First-principles data

crystal & space group & system & measured & functional & remark & result \\
\hline
PbSnO3 & C2/m & (100) surface, 12.5 Å film & - & LDA & - & electron affinity (EA) 4.73 eV \\
Sr2CrNbO6 & C2/m & N substituting for O (5-fold site), 1 in 18 & - & PBEsol+DMFT & not the ground state & largest long-lived d-shell local moment in the paramagnetic state 2.859 μ_B; largest equal-time local magnetic moment of any d shell 3.028 μ_B \\
CoMoP2 & P63/mmc & (11-20) surface, 8.2 Å film & - & PBEsol & - & near-Fermi-level density of states (DOS, window half-width ≈ 0.2 eV) 0.725 states/eV per atom \\
14H-PbI$_2$ & P3m1, no. 156 & two-dimensional (2D) nanosheet, 2-layer & PbI2 (R-3m): band gap 2.98 eV (film, 1 layer, scanning tunnelling spectroscopy) & HISS & - & calculated electronic band gap 3.40 eV \\
Ca5Ga & P4/mmm & (110) surface, 7.9 Å film & - & PBEsol & - & workfunction 2.92 eV \\
tetragonal Zn$_3$Cu$_2$Ag & P4/mmm, no. 123 & - & - & N12 & - & calculated electronic band gap 0.00 eV \\
Zr3TiN4 & I4/mmm & - & - & r2SCAN & - & near-Fermi-level density of states (DOS, window half-width ≈ 0.4 eV) 0.385 states/eV per atom \\
As2OS2 & P1 & - & - & SevenNet-0+D3(BJ) (machine-learned potential) & - & bulk modulus K 20 GPa \\
monoclinic Al$_4$GaNAs$_4$ & Cm, no. 8 & $\mathrm{Se_{As}}$ defect (site 1 of 4), site fraction 1/20 & - & r²SCAN+SOC & doubtful: it includes the strain energy of another functional's geometry & substitutional energy 0.05 eV \\
BiInMn2O6 & R3 & Fe substituting for Mn (site 1 of 2), 1 in 8 & - & r²SCAN+rVV10 & - & total spin magnetic moment of the cell 33 μ_B; maximum local spin moment 3.994 μ_B \\
triclinic ordered Al$_{0.5}$Ga$_{0.5}$PTe$_2$Se$_2$ & P1, no. 1 & - & - & vdW-DF3-opt1 & doubtful: it relaxed to a cell whose proportions differ from the given one's by over 8% & effective mass of electrons 0.62 m₀ \\
tetragonal perovskite HfSrO$_3$ & - & $\mathrm{Mo_{Sr}}$ defect, site fraction 1/8 & - & r2SCAN & - & total spin magnetic moment of the cell 4 μ_B; maximum local spin moment 2.796 μ_B \\
monoclinic MoTi$_4$HfN$_6$ & C2/m, no. 12 & - & - & PBEsol & - & near-Fermi-level density of states (DOS, window half-width ≈ 0.4 eV) 0.401 states/eV per atom \\
Cu4Zn4Al & I4/mmm & (110) surface, 11.0 Å film & - & r²SCAN+D4 & doubtful & near-Fermi-level density of states (DOS, window half-width ≈ 0.2 eV) 0.256 states/eV per atom \\
rhombohedral Sc$_2$CF$_2$ & R$\bar{3}$m, no. 166 & two-dimensional (2D) nanosheet, 1L nanosheet & - & rev-vdW-DF2 & - & formation energy from the elements -2.57 eV atom⁻¹ \\
cubic WNb & Fd$\bar{3}$m, no. 227 & (111) surface, film thickness 14.8 Å & - & HSE06 & - & calculated electronic band gap 0.00 eV \\